Simulation summary

| compound | space group | system | expt. | method | remark | volume [Å³ per atom] |
|---|---|---|---|---|---|---|
| stannite CZGeS | #121 | - | - | SG4 | - | 18 |
| Ti$_{2}$Ta$_{3}$ | #166 | - | - | r2SCAN | - | 18 |
| Ra2SrBr6 | P-62m | - | - | AM05 | - | 34 |
| Na2Ag2Al | Immm | - | - | HSE06 | - | 24 |
| cesium dibromoiodate(I) | #166 | - | - | SCAN | - | 40 |
| Tl2BaSn2Te4 | C2/m | - | - | MACE-MPA-0 (machine-learned potential) | - | 38 |
| SnSiGe$_{2}$ | #115 | at a pressure of 2 GPa | - | r2SCAN | - | 24 |
| LaCuAs | #194 | - | - | r2SCAN+D3(BJ) | - | 21 |
| Eu$_{2}$FeH$_{6}$ | #225 | - | - | N12 | - | 10 |
| KIn$_{2}$ | #74 | - | - | HSE06 | - | 32 |
| GaAl$_{2}$N$_{3}$ | #44 | - | - | PET-MAD-S 1.6+D3(BJ) (machine-learned potential) | - | 11 |
| Zr3SSe5 | P3m1 | - | - | LDA | - | 23 |
| tungsten(III) fluoride | #12 | biaxial ε$_{∥}$ = +0.8%, (001) plane | - | r2SCAN+rVV10 | - | 12 |
| Hg$_{5}$Se$_{4}$Te | #160 | [0001] axis strained uniaxially by -1.2% | - | r2SCAN | - | 31 |
| Al$_{3}$AsSb$_{2}$ | #115 | - | - | r2SCAN | - | 27 |
| La$_{6}$Zn$_{4}$AlSn | #139 | - | - | SevenNet-l3i5 (machine-learned potential) | - | 28 |
| Sc$_{2}$PdAu | #225 | - | - | TM | - | 18 |
| BeCd$_{3}$S$_{4}$ | #215 | biaxial ε$_{∥}$ = +0.5%, (001) plane | - | r2SCAN | - | 22 |
| RhCu$_{2}$Al$_{2}$ | #8 | - | - | r2SCAN | - | 13 |
| NaGaIn$_{2}$I$_{6}$ | #148 | - | - | r2SCAN | - | 40 |
| Hf$_{2}$MoNi | #123 | - | - | PBEsol | - | 17 |
| TaMoAs$_{2}$ | #44 | biaxial ε$_{∥}$ = -1%, (100) plane | - | r2SCAN | - | 17 |
| Sr4YSc7O16 | Pm | - | - | HSE06 | doubtful: the cell isn't fully relaxed | 13 |
| GeSi$_{7}$ | #35 | - | - | PBEsol | - | 21 |
| Ti4Ni4In2BiSb | I-4 | -1.5% biaxial strain in the (001) plane | - | r2SCAN | - | 17 |
| AuCuAl2Te4 | I-42m | - | - | PBEsol | - | 28 |
| Hf$_{5}$Ga$_{2}$C$_{3}$ | #166 | - | - | PBEsol | - | 15 |
| TiNiSi$_{2}$ | #129 | - | - | PBEsol | - | 13 |
| Co3PdSi4 | R3 | - | - | GFN1-xTB (tight binding) | - | 12 |
| SnGe | P3m1 | at 4.5 GPa | - | LDA | - | 26 |
| molybdic anhydride | #173 | - | MoO3 (Pnma): volume 12.69 Å³/atom (diffraction) | LDA | - | 12 |
| Ba$_{2}$HFCl$_{2}$ | #115 | - | - | PBEsol | - | 22 |